| Compound | Symmetry | Theory | Result | observed |
|---|---|---|---|---|
| Ga2Al2Sb3P7 | Imm2 | DFT-PBEsol | crystal density 4.003 g/cm3; average nearest-neighbor distance 2.408 Å; lattice parameter a 3.868 Å; length of lattice vector b 27.41 Å; unit cell dimension c 6.068 Å; average of the 4 shortest interatomic distances from the Sb site 2.708 Å | - |
| intermetallic Ag₃Ga | P6̄m2 | DFT-r2SCAN | crystal density 9.587 g/cm3; average nearest-neighbor distance 2.813 Å; lattice parameter a 2.936 Å; unit cell dimension c 9.123 Å; average of the 12 shortest interatomic distances from the Ga site 2.860 Å | - |
| Ba2Ca2SbTe2Cl | I4/mmm | DFT-HSE06 | crystal density 4.203 g/cm3; average nearest-neighbor distance 3.230 Å; lattice parameter a 6.592 Å; unit cell dimension c 13.95 Å; avg. distance from Ba to its 6 NNs 3.360 Å; avg. distance from Ca to its 6 NNs 3.375 Å | - |
| Ga2Si | C2/m | DFT-PBEsol | crystal density 5.524 g/cm3; lattice parameter a 5.057 Å; length of lattice vector b 2.722 Å; average of the 12 shortest interatomic distances from the Si site 2.832 Å | - |
| intermetallic AgIn₂Ga | Cm | DFT-PBEsol | crystal density 8.024 g/cm3; average nearest-neighbor distance 2.801 Å; lattice parameter a 5.763 Å; length of lattice vector b 3.339 Å; unit cell dimension c 8.972 Å; conventional unit cell angle β 102.5 degrees | - |
| lithium palladium phosphide LiPdP | F4̄3m | DFT-r2SCAN | crystal density 5.396 g/cm3; average nearest-neighbor distance 2.434 Å; lattice parameter a 5.622 Å; average of the 4 shortest interatomic distances from the Li site 2.434 Å | - |
| Cs₂TeO₄ | I4/mmm | DFT-HSE06 | crystal density 5.778 g/cm3; average nearest-neighbor distance 2.196 Å; lattice parameter a 4.019 Å; unit cell dimension c 16.28 Å; average of the 9 shortest interatomic distances from the Cs site 3.143 Å | - |
| AlBP₂ | P4̄m2 | DFT-HSE06 | crystal density 2.636 g/cm3; average nearest-neighbor distance 2.141 Å; lattice parameter a 3.483 Å; unit cell dimension c 10.36 Å; average of the 4 shortest interatomic distances from the P site 2.177 Å | - |
| wurtz-stannite ZnCu₂SiS₄ | - | DFT-HSE06 | crystal density 3.951 g/cm3; average nearest-neighbor distance 2.205 Å; lattice parameter a 7.353 Å; length of lattice vector b 6.482 Å; unit cell dimension c 6.151 Å; average of the 4 shortest interatomic distances from the Zn site 2.364 Å | density 3.94 g/cm³ (orthorhombic), a = 7.437, b = 6.4, c = 6.139 Å (single crystal, 296 K, single-crystal X-ray diffraction, on the paper's own axes) |
| intermetallic In₂HfZn₃ | P4/mmm | DFT-r2SCAN | crystal density 8.782 g/cm3; average nearest-neighbor distance 2.905 Å; lattice parameter a 3.419 Å; unit cell dimension c 9.773 Å; average of the 14 shortest interatomic distances from the In site 3.123 Å | - |
| InBiO4 | P2/c | DFT-r2SCAN | crystal density 8.217 g/cm3; average nearest-neighbor distance 2.092 Å; lattice parameter a 4.947 Å; length of lattice vector b 5.876 Å; unit cell dimension c 5.395 Å; conventional unit cell angle β 91.66 degrees | - |
| intermetallic RuRh₂Ag | P4/mmm | DFT-r2SCAN | crystal density 11.86 g/cm3; average nearest-neighbor distance 2.654 Å; lattice parameter a 2.722 Å; unit cell dimension c 7.837 Å; average of the 12 shortest interatomic distances from the Ag site 2.819 Å | - |
| barium yttrium oxide BaY₂O₄ | Fd3̄m | DFT-r2SCAN | crystal density 5.103 g/cm3; average nearest-neighbor distance 2.332 Å; lattice parameter a 9.956 Å; average of the 4 shortest interatomic distances from the Y site 2.302 Å | - |
| MgCd2Se3 | Cmc21 | DFT-r2SCAN | crystal density 4.810 g/cm3; average nearest-neighbor distance 2.599 Å; lattice parameter a 12.89 Å; length of lattice vector b 7.441 Å; unit cell dimension c 7.000 Å; avg. distance from Cd to its 4 NNs 2.658 Å | - |
| Y₄SbAs₃ | Pm3̄m | DFT-r2SCAN | crystal density 5.595 g/cm3; average nearest-neighbor distance 2.964 Å; lattice parameter a 5.929 Å; avg. distance from Sb to its 6 NNs 2.964 Å; avg. distance from As to its 6 NNs 2.964 Å | - |
| intermetallic Fe₂Pt₃ | I4/mmm | DFT-r2SCAN | crystal density 16.31 g/cm3; average nearest-neighbor distance 2.654 Å; lattice parameter a 2.744 Å; unit cell dimension c 18.86 Å; average of the 12 shortest interatomic distances from the Pt site 2.737 Å | - |
| Ga₄PAs₃ | Pm | DFT-r2SCAN | crystal density 5.026 g/cm3; average nearest-neighbor distance 2.407 Å; lattice parameter a 6.520 Å; length of lattice vector b 3.956 Å; unit cell dimension c 6.848 Å; conventional unit cell angle β 90.01 degrees | - |
| PdPtCl6 | R-3 | DFT-r2SCAN | crystal density 4.951 g/cm3; average nearest-neighbor distance 2.381 Å; lattice parameter a 5.988 Å; unit cell dimension c 16.66 Å; average of the 2 shortest interatomic distances from the Cl site 2.414 Å | - |
| CuAl2AsS2 | I-4m2 | DFT-HSE06 | crystal density 3.544 g/cm3; average nearest-neighbor distance 2.330 Å; lattice parameter a 3.841 Å; unit cell dimension c 16.30 Å; average of the 4 shortest interatomic distances from the Al site 2.360 Å | - |
| intermetallic CaInAuAl | Cmc2₁ | DFT-r2SCAN | crystal density 7.257 g/cm3; average nearest-neighbor distance 2.809 Å; lattice parameter a 4.487 Å; length of lattice vector b 10.60 Å; unit cell dimension c 7.290 Å; average of the 12 shortest interatomic distances from the In site 3.152 Å | - |
| TaTiRu3 | Cmcm | DFT-r2SCAN | crystal density 11.79 g/cm3; average nearest-neighbor distance 2.602 Å; lattice parameter a 4.378 Å; length of lattice vector b 15.63 Å; unit cell dimension c 4.378 Å; average of the 14 shortest interatomic distances from the Ti site 2.858 Å | - |
| ScAl4Sb4P | I-4 | DFT-PBEsol | crystal density 3.958 g/cm3; average nearest-neighbor distance 2.546 Å; lattice parameter a 9.570 Å; unit cell dimension c 6.147 Å; avg. distance from P to its 4 NNs 2.399 Å; avg. distance from Sb to its 4 NNs 2.705 Å | - |
| intermetallic Y₂Ag₃AuIn₂ | P4̄m2 | DFT-r2SCAN | crystal density 9.182 g/cm3; average nearest-neighbor distance 2.990 Å; lattice parameter a 4.921 Å; unit cell dimension c 6.931 Å; avg. distance from Ag to its 8 NNs 3.011 Å; avg. distance from Au to its 8 NNs 3.006 Å | - |
| lanthanum aluminum gallium germanide La₆Al₃GaGe₂ | C2 | DFT-r2SCAN | crystal density 5.515 g/cm3; average nearest-neighbor distance 2.929 Å; lattice parameter a 9.581 Å; length of lattice vector b 11.69 Å; unit cell dimension c 6.245 Å; conventional unit cell angle β 103.4 degrees | - |